## Cs2Rb2BeAsP (R3m), +2.25% biaxial strain in the (0001) plane
r2SCAN+D3(BJ)-ATM results
lowest optical phonon at the zone centre (negative if imaginary): 28.64 cm⁻¹
mean electronic relative permittivity: 4.344
long-wavelength refractive index (mean over directions): 2.084

## Ga2AlP2As (Imm2)
PET-OMat-S (machine-learned potential) results
lowest optical phonon at the zone centre (negative if imaginary): 96.07 cm⁻¹
mean lattice thermal conductivity at 300 K: 34.51 W/(m K)
mean lattice thermal conductivity at 300 K with a single isotope of each element: 35.26 W/(m K)

## InMnGaF6 (P312), (0001) in-plane biaxial strain of +1.5%
r²SCAN results
lowest optical phonon at the zone centre (negative if imaginary): 52.63 cm⁻¹

## Ir7Ga (Fm-3m)
HSE06 results
lowest optical phonon at the zone centre (negative if imaginary): 88.82 cm⁻¹

## Hf2NbRh6Zn3 (Immm), -1.5% uniaxial deformation along [010]
MACE-MPA-0 (machine-learned potential) results
lowest optical phonon at the zone centre (negative if imaginary): 53.59 cm⁻¹

## TiCu2Al (Fm-3m), +2% biaxial strain in the (110) plane, other dimensions held
HSE06 results
lowest optical phonon at the zone centre (negative if imaginary): 128.9 cm⁻¹

## MgZr2Rh (P4mm), +1.5% uniaxial strain along [110]
PET-OMAD-S (machine-learned potential) results
lowest optical phonon at the zone centre (negative if imaginary): 118.5 cm⁻¹

## SrV2PdO8 (P-3)
r²SCAN results
lowest optical phonon at the zone centre (negative if imaginary): 55.78 cm⁻¹
mean electronic relative permittivity: 5.382
long-wavelength refractive index (mean over directions): 2.320
birefringence (extraordinary less ordinary index): -0.242

## LaAuGa6 (P4/mmm), (100) in-plane biaxial strain of -2%
PBEsol results
lowest optical phonon at the zone centre (negative if imaginary): 41.46 cm⁻¹

## Li2O (lithium oxide) (Fm-3m), +4.5% uniaxial deformation along [001]
BLYP results
lowest optical phonon at the zone centre (negative if imaginary): 378.7 cm⁻¹
mean electronic relative permittivity: 2.780
long-wavelength refractive index (mean over directions): 1.667
birefringence (extraordinary less ordinary index): -0.002
experimental value: unstrained Li2O (Fm-3m): electronic permittivity = 2.68 (infrared reflectivity), refractive index = 1.644 (at 589 nm, handbook value)

## ScAgCuIn (F-43m)
SG4 results
lowest optical phonon at the zone centre (negative if imaginary): 106.8 cm⁻¹

## KYS2 (R-3m), (11-20) in-plane biaxial strain of +2%
HSE06 results
lowest optical phonon at the zone centre (negative if imaginary): 89.79 cm⁻¹